We ran PBEsol on CdO(110) (Fm-3m) (5.1 Å film) and found that its calculated band gap is 0.00 eV. As measured, bulk CdO (Fm-3m) has an optical gap of 2.5 eV.

When CoNiCu(100) (Imm2) (3.7 Å film) is calculated with optB88-vdW, the calculated band gap is 0.00 eV.

We ran HSE06@PBE on InGaS<sub>3</sub>(10-10) (R32) (7.4 Å film) and found that its calculated band gap is 2.41 eV. As measured, bulk InGaS3 (P61) has a band gap of 2.73 eV (imaging spectroscopic ellipsometry).

We ran HSE06@PBE on the (110) surface of zinc-blende SiGe (F-43m) (15.9 Å film, hydrogen-capped) and found that its calculated band gap is 1.53 eV. Experimentally, Si0.5Ge0.5 (alloy, amorphous) has an optical gap of 1.43 eV (film, hydrogenated a-Si,Ge:H, about 50 at.% Ge, magnetron sputtered, Tauc plot).

We ran r2SCAN on the (0001) surface of hcp Ag (P63/mmc) (11.8 Å film) and found that its calculated band gap is 0.00 eV. In experiments on bulk Ag (Fm-3m), the band gap is 0 eV (a metal, no gap).

We ran PBE on hcp Lu(10-10) (12.2 Å film) and found that its calculated band gap is 0.00 eV. In the lab, bulk Lu (P63/mmc) shows a band gap of 0 eV (a metal, no gap).

We ran LDA on a sheet of Ta3Br8 and found that its calculated band gap is 0.00 eV.

We ran SCAN on Al<sub>2</sub>PSb(11-20) (R3m) (6.2 Å film) and found that its calculated band gap is 0.00 eV.

When Fe<sub>4</sub>Co(100) (C2/m) (10.5 Å film) is calculated with r2SCAN (remark: doubtful), the calculated band gap is 0.00 eV.

When Si<sub>3</sub>Ge<sub>2</sub>Sn(11-20) (P3m1) (8.1 Å film, hydrogen-capped) is calculated with r2SCAN, the calculated band gap is 1.44 eV.

We ran PBE on the (010) surface of BaAg2TiSe4 (I222) (7.5 Å film) and found that its calculated band gap is 1.30 eV.

When TiNiGe(001) (Pnma) (10.5 Å film) is calculated with PBE, the calculated band gap is 0.00 eV.

When Y<sub>3</sub>In<sub>2</sub>N<sub>5</sub> (Immm) is calculated with mBJ, the calculated band gap is 2.29 eV.

When TiMo3Fe8 (P3m1) is calculated with PBE, the calculated band gap is 0.00 eV.

When HfZrTiN<sub>3</sub> (C2) is calculated with PBEsol, the calculated band gap is 0.00 eV.

We ran PBE0@PBE on Zn<sub>2</sub>STe(11-20) (R3m) (8.1 Å film) and found that its calculated band gap is 3.52 eV. When bulk ZnS0.5Te0.5 (alloy) is measured, the band gap is 2.36 eV.

When In<sub>2</sub>SeS (R3m) is calculated with WC, the calculated band gap is 0.46 eV.

We ran HSE06@PBE on Na<sub>2</sub>Li<sub>2</sub>TeSe(11-20) (R3m) (11.8 Å film) and found that its calculated band gap is 2.99 eV.

When a sheet of orthorhombic GeS (Pnma) (1 layer) is calculated with HSE06@PBE, the calculated band gap is 2.24 eV. Experimentally, GeS (Pnma) has a band gap of 1.6 eV (nanostructure, 60 layers, absorption edge).

We ran HSE06@PBE on GeSi<sub>3</sub>(11-20) (R3m) (5.8 Å film, hydrogen-capped) and found that its calculated band gap is 2.14 eV.

When a (11-20) film of Ga2AsSb (about 8 Å thick ({110} on the underlying cubic axes)) is calculated with r2SCAN, the calculated band gap is 1.04 eV.

When the (110) surface of zinc-blende AlP (F-43m) (15.6 Å film) is calculated with HSE06@PBE, the calculated band gap is 1.97 eV. In experiments on bulk AlP (F-43m), the band gap is 2.45 eV (300 K, indirect).

When a nanosheet of C (R-3m) (1 layer) is calculated with SCAN, the calculated band gap is 0.00 eV. Measurements on C (graphene, P6/mmm) find a band gap of 0.26 eV (monolayer, film, epitaxial graphene on SiC, substrate-induced gap).

We ran PBE on a slab cut parallel to the (110) plane of ZrC (about 8 Å thick, with Hf for the outermost Zr) and found that its calculated band gap is 0.00 eV.